First-principles data

Within GGA-PBE, Ga₂AlP₂Sb in Cm is found to have a mean atomic volume of 23.6 Å^3/atom.

MgAu₂Al in P6₃/mmc was studied in EAM (force field), where its mean atomic volume equals 19.3 Å^3/atom.

Within MACE-MPA-0+D3(BJ) (machine-learned potential), HfTi2O6 in I4/mmm is found to have a mean atomic volume of 9.7 Å^3/atom.

V2GaN in P63/mmc (-1% uniaxial strain along [0001]) was studied in CHGNet 0.3.0 (machine-learned potential), where its mean atomic volume equals 11.7 Å^3/atom.

Ba₃Hf₂SnO₉ in P3̄m1 was studied in GGA-PBEsol, where its mean atomic volume equals 14.3 Å^3/atom.

Within SevenNet-l3i5 (machine-learned potential), Ge2ZrHfO6 in Amm2 is found to have a mean atomic volume of 14.5 Å^3/atom.

MgCdTi2O6 in R3 was studied in GGA-PBE, where its mean atomic volume equals 11.3 Å^3/atom.

Within GGA-PBE, Pt₂ZnCoO₄ in P2/m (-3% biaxial strain in the (100) plane) is found to have a mean atomic volume of 10.9 Å^3/atom.

Within GGA-PBE, Ta₅NbN₆ in Cm (-3% uniaxial strain along [010]) is found to have a mean atomic volume of 11.4 Å^3/atom.

Within rev-vdW-DF2, ordered Sc₂Se₁.₅Te₁.₅ in C2/m is found to have a mean atomic volume of 27.1 Å^3/atom.

ordered Si₀.₅Ge₀.₅ in P3m1 was studied in GGA-PBEsol, where its mean atomic volume equals 21.5 Å^3/atom.

Within PBE+D3(BJ), NbMoS₄ in P6̄m2 (+1% uniaxial strain along [11-20]) is found to have a mean atomic volume of 18.0 Å^3/atom.

In the lab, LiAlH4 (P21/c) shows a volume of 11.47 Å³/atom (diffraction). Within PET-OMAD-S+D3(BJ) (machine-learned potential), beta-LiAlH₄ is found to have a mean atomic volume of 7.9 Å^3/atom.

W3MoS2Se6 in P3m1 (-1.2% uniaxial strain along [11-20]) was studied in PET-OMat-S+D3(BJ) (machine-learned potential), where its mean atomic volume equals 19.2 Å^3/atom.

In experiments on LiCaAlF6 (P-31c), the volume is 11.63 Å³/atom (diffraction). Within PET-OMAD-S (machine-learned potential), LiCaAlF6 in P-31c is found to have a mean atomic volume of 11.6 Å^3/atom.

Within SevenNet-l3i5 (machine-learned potential), Sr₂HfNbO₆ in P4/mmm is found to have a mean atomic volume of 14.0 Å^3/atom.

Within r²SCAN, LuNiP in F4̄3m is found to have a mean atomic volume of 16.5 Å^3/atom.

Measurements on NiSi2 (Fm-3m) find a volume of 13.17 Å³/atom (diffraction). NiSi₂ in Fm3̄m was studied in SevenNet-0 (machine-learned potential), where its mean atomic volume equals 13.4 Å^3/atom.

MnNi3Al2 in P4/mmm (-0.75% uniaxial strain along [100]) was studied in PET-OMat-S (machine-learned potential), where its mean atomic volume equals 12.1 Å^3/atom.

Within GGA-PBEsol, CoNiGeSi in Pmc2₁ (-3% uniaxial strain along [100]) is found to have a mean atomic volume of 12.2 Å^3/atom.

HfTaVN3 in P3m1 was studied in PET-OMat-S (machine-learned potential), where its mean atomic volume equals 10.5 Å^3/atom.

Within PET-OMAD-S (machine-learned potential), ZrSi₃C₂Ge₂ in P3m1 is found to have a mean atomic volume of 14.7 Å^3/atom.

Within GGA-PBE, ordered Zr₀.₅Ti₀.₅H₂ in C2/m (-1% biaxial strain in the (001) plane) is found to have a mean atomic volume of 8.2 Å^3/atom.

Within GGA-PBE, ordered Hf₀.₅Ti₀.₅Si₂ in F222 is found to have a mean atomic volume of 15.3 Å^3/atom.

Experimentally, LaCrGe3 (P63/mmc) has a volume of 19.20 Å³/atom (295 K, diffraction). LaCrGe₃ in P6₃/mmc (spins alternating (0001) planes) was studied in GGA-PBE, where its mean atomic volume equals 19.5 Å^3/atom.

ordered Ge₀.₅Si₂Sn₀.₅C₂ in Imm2 was studied in LDA, where its mean atomic volume equals 12.7 Å^3/atom.

Ge₅Si in P3̄m1 (-1% biaxial strain in the (0001) plane) was studied in GGA-PBEsol, where its mean atomic volume equals 22.1 Å^3/atom.

In experiments on unstrained NaHZnP2O7 (P-1), the volume is 10.75 Å³/atom (diffraction). Within SevenNet-l3i5 (machine-learned potential), NaHZnP₂O₇ in P1̄ (+3% uniaxial strain along [100]) is found to have a mean atomic volume of 11.4 Å^3/atom.

ordered Ga₀.₅Sc₀.₅N in P6̄m2 was studied in PET-OMat-S (machine-learned potential), where its mean atomic volume equals 12.6 Å^3/atom.

Mn₂CoGaN in P4/mmm was studied in PET-OMat-S (machine-learned potential), where its mean atomic volume equals 10.8 Å^3/atom.

As measured, ZnS (P63mc) has a volume of 19.81 Å³/atom (diffraction). Within PET-OMAD-S (machine-learned potential), wurtzite ZnS in P63mc (started as wurtzite) is found to have a mean atomic volume of 19.2 Å^3/atom.

Within revPBE+D3(BJ), AlB₃N₄ in Imm2 is found to have a mean atomic volume of 9.3 Å^3/atom.